r²SCAN+rVV10 predicts that cotunnite-type lead dibromide [No. 62] has a unit-cell parameter a of 8.004 angstrom, a b lattice parameter of 4.725 angstrom and a lattice parameter c of 9.581 angstrom. Experimentally, PbBr2 (Pnma) has a = 8.059, b = 4.732, c = 9.54 Å (diffraction, on the paper's own axes).

r²SCANh predicts that karrooite (magnesium dititanate) has a unit-cell parameter a of 3.718 angstrom, a b lattice parameter of 9.695 angstrom and a lattice parameter c of 9.989 angstrom. Measurements on MgTi2O5 (Cmcm) find a = 3.745, b = 9.728, c = 9.99 Å (diffraction, on the paper's own axes).

r²SCAN+rVV10 gives rock-salt ytterbium monoselenide an E_f of -2.29 eV per atom. In the lab, it shows a formation enthalpy of -443.9 kJ/mol (298 K).

HSEsol predicts that Sr [Fm-3m] has a unit-cell parameter a of 6.034 angstrom. Measurements on it find a = 6.085 Å (α, fcc).

revPBE+D3 gives Co2VGa [Fm-3m] an E_f of -0.36 eV per atom. As measured, it has a formation enthalpy of -113.6 kJ/mol (powder, 298 K, high-temperature direct synthesis calorimetry).

vdW-DF-cx gives full-Heusler Ru2VGe a spin moment per V atom of 0.87 Bohr magnetons.

r²SCAN+rVV10 gives BGO (BGO) a static ε_r of 15.7. Experimentally, Bi4Ge3O12 (I-43d) has a static permittivity of 16.4 (single crystal, dielectric measurement versus frequency).

RPBE gives cubic perovskite rubidium cobalt fluoride a calculated band gap of 0.91 eV.

r²SCAN+D3 predicts that CdSb (cadmium antimonide) [No. 61] has a stiffness matrix element C33 of 78.5 GPa, a stiffness matrix element C44 of 14.5 GPa and a stiffness matrix element C66 of 24.2 GPa.

B3LYP gives rock-salt rubidium iodide [No. 225] a characteristic Debye temperature Θ of 107 K. As measured, it has a Debye temperature of 115 K (NaCl type).

r²SCAN+D4 gives spinel CdFe2O4 [Fd-3m] a spin moment per Fe atom of 3.90 Bohr magnetons.

r2SCAN predicts that alpha-selenium(IV) oxide has an atomisation energy per atom of 3.44 eV per atom.